Calculated properties

Formula	Space group	System	Theory	Remark	Result	expt.
Ni2CsSe2	I4/mmm	-	SevenNet-l3i5 (machine-learned potential)	doubtful: it relaxed to a cell whose proportions differ from the given one's by over 8%	heat of formation -0.52 eV per atom	-
MnP-type PtSi	-	+1% uniaxial strain along [001]	PET-OMat-S (machine-learned potential)	-	volume per atom 15.4 A^3/atom	unstrained PtSi (Pnma): volume = 14.79 Å³/atom (diffraction)
NbZrO4	Pc	-	PBEsol	-	volume per atom 10.8 A^3/atom	-
AlCd2	I4/mmm	-	AM05	-	near-Fermi-level density of states (DOS, window half-width ≈ 0.2 eV) 0.347 states/eV per atom; mean Fermi speed 12.47 10⁵ m/s	-
Mo3ReS5Se3	P3m1	+2.4% uniaxial strain along [11-20], other dimensions held	optB88-vdW	-	near-Fermi-level density of states (DOS, window half-width ≈ 0.4 eV) 0.316 states/eV per atom	-
AlB5P6	Cm	-	GFN1-xTB (tight binding)	-	Debye temperature Θ_D from the average sound velocity 810.0 K	-
AlN	-	+1.2% shear strain between [0001] and [1-100]	r²SCAN+D3(BJ)-ATM	-	min. optical phonon freq. at Γ (imag. as negative) 249.4 cm⁻¹; ε_∞ (isotropic average) 4.191	unstrained AlN (P63mc): electronic permittivity = 4.6
Ga2Al2P3As	R3m	-	MACE-MPA-0 (machine-learned potential)	-	volume per atom 21.4 A^3/atom	-
SrCdBiF	P4/nmm	-	SevenNet-l3i5 (machine-learned potential)	doubtful: it relaxed to a cell whose proportions differ from the given one's by over 8%	compression modulus 45 GPa	-
SrCaHf2O6	Fm-3m	-	PBE	-	average electron effective mass 0.51 m_0	-
rock-salt ZrN	-	-0.75% biaxial strain in the (001) plane	PET-MAD-S 1.6 (machine-learned potential)	without LO-TO splitting	highest Γ-point phonon frequency 493 cm⁻¹	-
WMoP2Cl2	P-6m2	-	PBE+D3(BJ)	-	elastic stiffness constant C33 69.20 GPa; elastic stiffness constant C44 28.17 GPa	-